DFT results

* Ba2SrRuO6 (I4/m): SevenNet-l3i5 (machine-learned potential) (remark: not the ground state; without LO-TO splitting) top zone-centre optical mode 686 cm⁻¹
* CrB-type CaSi (Cmcm): DFT-PBEsol (remark: without LO-TO splitting) top zone-centre optical mode 382 cm⁻¹; vs measured: CaSi (Cmcm): highest zone-centre phonon 355.9 cm⁻¹ (film, micro-Raman at room temperature)
* B19 PtV, +0.8% uniaxial deformation along [010]: DFT-r2SCAN (remark: without LO-TO splitting) top zone-centre optical mode 256 cm⁻¹
* MgLu2RhO6 (R-3): DFT-PBEsol (remark: without LO-TO splitting) top zone-centre optical mode 668 cm⁻¹
* ScNbS4 (C2/m): DFT-r2SCAN (remark: without LO-TO splitting) top zone-centre optical mode 465 cm⁻¹
* trigonal ordered Cd0.5Mg0.5S0.25Te0.75 (P3m1, No. 156): PET-MAD-S 1.6 (machine-learned potential) (remark: without LO-TO splitting) top zone-centre optical mode 302 cm⁻¹
* NaSrGaF6 (P312): DFT-PBEsol (remark: without LO-TO splitting) top zone-centre optical mode 519 cm⁻¹
* orthorhombic SnSi3CGe3 (Amm2, No. 38): DFT (LDA) (remark: without LO-TO splitting) top zone-centre optical mode 642 cm⁻¹
* ZrNi2Cu3 (P6/mmm): DFT-PBEsol (remark: without LO-TO splitting) top zone-centre optical mode 370 cm⁻¹
* rhombohedral BiInTe2 (R3m, No. 160): DFT-PBEsol (remark: without LO-TO splitting) top zone-centre optical mode 117 cm⁻¹
* rhombohedral In2Hf2N (R-3m, No. 166): DFT-r2SCAN (remark: without LO-TO splitting) top zone-centre optical mode 521 cm⁻¹
* MgZnSi2P4 (I-4): PET-MAD-S 1.6+D3(BJ) (machine-learned potential) (remark: without LO-TO splitting) top zone-centre optical mode 478 cm⁻¹